Q: What does r2SCAN give for a neutral vacant Te site (3-fold site) in a sheet of ordered Bi2Te1.5Se1.5 (20-atom cell) (remark: doubtful)?
A: The ionisation energy is 5.22 eV.

Task: estimate the PBE+D3(BJ) result for a sheet of copper indium phosphorus selenide (space group P-31c, trigonal) (2 layers).
Answer: ionisation energy 5.65 eV

Q: What does RPBE give for a (001) film of hafnium(IV) oxide (about 8 Å thick, with Ge for the outermost Hf)?
A: The ionisation energy is 6.87 eV.

Q: What does LDA give for a (11-20)-oriented ordered Sn0.5Ge0.5Se0.5Te0.5 surface (space group R3m, rhombohedral) (6.3 Å film)?
A: The ionisation energy is 4.71 eV.

Task: estimate the PBEsol+D3(BJ) result for a sheet of GaSe (space group P-6m2) (3 layers).
Answer: ionisation energy 5.32 eV
Experimentally, GaSe (P-6m2) has an ionisation energy of 5.4 eV (ultraviolet photoemission in ultrahigh vacuum).

Task: estimate the PBE result for a (110)-oriented ordered Sn0.5Si0.5O2 surface (space group C222_1, orthorhombic) (10.2 Å film).
Answer: ionisation energy 8.58 eV

Task: estimate the PBE result for a (010)-oriented BiSb3Se3Te3 surface (space group Cm, monoclinic) (8.3 Å film).
Answer: ionisation energy 4.94 eV

Task: estimate the r2SCAN+rVV10 result for a sheet of BiSbSeTe2 (space group R3m) (1 layer) (remark: doubtful).
Answer: ionisation energy 5.35 eV

Task: estimate the HSE06 result for a (010)-oriented ordered Hf0.5Ti0.5O2 surface (space group P2_1/m, monoclinic) (3.8 Å film).
Answer: ionisation energy 8.69 eV

Task: estimate the LDA result for a sheet of WMoSe4 (space group Pmma) (3 layers).
Answer: ionisation energy 5.18 eV

Q: What does PBE+D3(BJ) give for a (10-10) film of MgO (about 14 Å thick, with Cd for the outermost Mg)?
A: The ionisation energy is 5.43 eV.

Q: What does LDA give for a (110)-oriented zinc-blende gallium(III) antimonide surface (space group F-43m, cubic) (17.6 Å film)?
A: The ionisation energy is 4.57 eV.
When it is measured, the ionisation energy is 4.76 eV (single crystal, (110) face, photoelectric threshold).

Task: estimate the WC result for the (010) surface of GaAl3PAs3 (space group Cm) (10.0 Å film).
Answer: ionisation energy 5.33 eV

Task: estimate the LDA result for the (11-20) surface of Al2AsP (space group P3m1) (5.9 Å film).
Answer: ionisation energy 5.66 eV

Q: What does HSE06@PBE give for a sheet of MoSSe (space group Pnma, orthorhombic) (3 layers)?
A: The ionisation energy is 5.29 eV.

Q: What does HSEsol give for the (11-20) surface of In5P2AsSb2 (space group R3m) (4.4 Å film)?
A: The ionisation energy is 5.51 eV.

Task: estimate the PBEsol+D3(BJ) result for the (11-20) surface of InBPAs (space group P3m1) (3.7 Å film).
Answer: ionisation energy 5.38 eV

Task: estimate the PBEsol result for the (100) surface of KLaHf2O6 (space group Imm2) (8.8 Å film) (remark: doubtful: the cells may differ in a second way, such as a distortion that only some of them made, so their differences needn't come from the stated change).
Answer: ionisation energy 6.01 eV

Q: What does vdW-DF give for a sheet of ordered W0.5Mo0.5O3 (space group Pm, monoclinic) (2 layers) (remark: doubtful)?
A: The ionisation energy is 7.64 eV.

Task: estimate the HSE06@PBE result for a sheet of ordered SnS1.5Se0.5 (space group Cm, monoclinic) (2 layers) (remark: doubtful).
Answer: ionisation energy 6.98 eV

Q: What does LDA give for a sheet of orthorhombic germanium(II) selenide (1 layer)?
A: The ionisation energy is 4.75 eV.
Experiment gives GeSe (orthorhombic (GeS-type, Pnma)) an ionisation energy of 5.47 eV (photoemission).

Task: estimate the optB86b-vdW result for a sheet of ordered GaTe0.5Se0.5 (space group R3m, rhombohedral) (2 layers) (remark: doubtful).
Answer: ionisation energy 4.94 eV

Q: What does PBE+D3(BJ) give for a sheet of SbVC2 (space group R3m) (3 layers) (remark: doubtful)?
A: The ionisation energy is 5.61 eV.

Q: What does PBE+D3(BJ) give for the (11-20) surface of Ga3PAsSb (space group P3m1) (6.1 Å film)?
A: The ionisation energy is 4.90 eV.

Q: What does r2SCAN give for a (11-20)-oriented ordered Ga0.75Al0.25P0.5As0.5 surface (space group R3m, rhombohedral) (3.9 Å film)?
A: The ionisation energy is 5.74 eV.

Task: estimate the LDA result for the (110) surface of zinc-blende GaAs (space group F-43m) (4.1 Å film).
Answer: ionisation energy 5.38 eV
Measurements on it find an ionisation energy of 5.47 eV ((110) face).

Q: What does LDA give for a (11-20)-oriented ordered In0.25Ga0.5Al0.25Sb surface (space group P3m1, trigonal) (4.4 Å film)?
A: The ionisation energy is 5.30 eV.

Task: estimate the PBE result for a (11-20) film of GaP (about 8 Å thick, with N for the outermost P).
Answer: ionisation energy 5.09 eV

Task: estimate the rev-vdW-DF2 result for a sheet of MnZnBr4 (space group P2/m, monoclinic) (2 layers).
Answer: ionisation energy 6.08 eV

Q: What does rev-vdW-DF2 give for a sheet of ordered W0.5Mo0.5S0.5Te1.5 (space group Pmc2_1, orthorhombic) (1 layer) (remark: doubtful)?
A: The ionisation energy is 4.85 eV.

Task: estimate the PBEsol result for a (010)-oriented ordered Mg0.5Zn0.5O surface (space group C2/m, monoclinic) (7.5 Å film).
Answer: ionisation energy 4.80 eV

Task: estimate the HSE06@PBE result for the (001) surface of monoclinic ZrO2 (space group P21/c) (10.4 Å film).
Answer: ionisation energy 8.25 eV